First-principles data

1. Pb3MgS4 (R-3m): LDA heat of formation -0.90 eV per atom
2. Nb4 S3 Se5 (P3m1): PBE+D3(BJ) (remark: doubtful: the average over energy may be far from the value at the Fermi level itself, and can even change the other way) DOS within ~0.4 eV of E$_{F}$ 0.703 states/eV per atom
3. Mg1 O2 Zn1 (P3m1): HSE06@PBE calculated E$_{g}$^dir 3.300 eV [lab value: Mg1 O2 Zn1 (alloy, P63mc): band gap = 4.5 eV (film)]
4. O3 Sr1 Zr1 (Pm$\bar{3}$m), at the lattice parameters of SrRuO$_{3}$: CHGNet 0.3.0 (machine-learned potential) v$_{L}$ (polycrystal) 8.328 km s⁻¹, transverse acoustic velocity v$_{T}$ in polycrystalline form 3.714 km s⁻¹, Debye temperature derived from elastic moduli 535.6 K
5. S3 Se7 Sn5 (P3m1), biaxial ε$_{∥}$ = +3%, (0001) plane: LDA calculated band gap E$_{g}$ 0.35 eV
6. N8 Si3 Zr3 (R3), biaxial ε$_{∥}$ = -1.2%, (0001) plane: PET-OMat-S (machine-learned potential) energy relative to the unstrained structure 2.823 meV/atom, mean in-plane normal stress in the tension-positive convention -3.231 GPa
7. B1 N1, two-dimensional crystal, +1.6% in-plane biaxial strain: r²SCAN (remark: without LO-TO splitting) highest Γ-point phonon frequency 1275 cm-1
8. Co1 Ni1 Ru1 (I4mm): PBE DOS within ~0.2 eV of E$_{F}$ 1.410 states/eV per atom, ⟨v$_{F}$⟩ 3.017 10⁵ m/s, spin polarization around the Fermi energy -3.84 %, maximum site-projected spin moment 0.928 Bohr magnetons
9. C1 N2 Zr3 (C2/m), C2/m-ordered, unlike-pair fraction 50%: PET-OMAD-S (machine-learned potential) heat of formation -1.67 eV per atom
10. Ge1 O4 Ti1 (Pmmm), +1% uniaxial strain parallel to [100]: GLLB-SC hole effective mass (harmonic mean over directions) 1.533 m_e
11. Ca1 Cd2 P2 (P$\bar{3}$m1): PBEsol (remark: without LO-TO splitting) highest Γ-point phonon frequency 254 cm-1
12. Co1 Ni1 Si4 (C2/m), +1.5% uniaxial strain parallel to [001]: PET-MAD-S 1.6 (machine-learned potential) cell volume per atom 12.7 A^3/atom